Simulation summary

HfCuIn in P63mc, hexagonal by optB88-vdW -> volume per atom 18.9 Å³ per atom
NiAs-type TiAs, P = 6 GPa by r²SCAN -> volume per atom 16.9 Å³ per atom
CaMgO2 in P4/nmm, tetragonal by GGA-PBEsol -> volume per atom 12.6 Å³ per atom
BaAuO2 in C2/m, monoclinic by GGA-PBEsol -> volume per atom 17.6 Å³ per atom
delta-YH2 in Fm-3m, cubic by LDA -> volume per atom 11.1 Å³ per atom [expt.: volume = 12.02 Å³/atom (diffraction)]
As2SSe2 in R-3m, rhombohedral, biaxially strained by -0.75% in the (0001) plane by SevenNet-l3i5+D3(BJ) (machine-learned potential) -> volume per atom 20.5 Å³ per atom
MgZn4HgO6 in C2, monoclinic by PBEsol+D3(BJ) -> volume per atom 10.3 Å³ per atom
LaZn3Al in I4mm by SCAN+rVV10 -> volume per atom 19.2 Å³ per atom
In6GaSb7 in R3m, rhombohedral by GGA-PBEsol -> volume per atom 33.8 Å³ per atom
GaAlTe3 in Cmc21 by MACE-MPA-0+D3(BJ) (machine-learned potential) -> volume per atom 28.4 Å³ per atom
SrLaSi4 in I-4m2, tetragonal by LDA -> volume per atom 21.2 Å³ per atom
VIrSi in F-43m, cubic by r²SCAN -> volume per atom 15.6 Å³ per atom
MgCd2Sn2Se5 in R3m, rhombohedral by rMS-RPBEl -> volume per atom 24.6 Å³ per atom
cubic BaZrO3 by LDA -> volume per atom 14.3 Å³ per atom [expt.: volume = 14.73 Å³/atom (diffraction)]
BeInAlTeSe3 in P1, triclinic, P = 1.5 GPa by PET-OMat-S+D3(BJ) (machine-learned potential) -> volume per atom 24.4 Å³ per atom
Co2NiZnN in P4/mmm, tetragonal by HSE06 -> volume per atom 10.9 Å³ per atom